Computed values

Within MACE-MPA-0 (machine-learned potential), Sn4RuP4 (P1) is found to have a V/N of 22.2 A^3/atom.

As measured, unstrained TiO (Fm-3m) has a volume of 9.11 Å³/atom (diffraction). ε-TiO (+1.5% biaxial strain in the (0001) plane) was studied in GFN1-xTB (tight binding), where its V/N equals 10.3 A^3/atom.

Within DFT-r2SCAN, Nb3ZrC3 (R3m) is found to have a V/N of 13.0 A^3/atom.

Within DFT-HSE06, CuPdPtCr (F222) is found to have a V/N of 14.2 A^3/atom.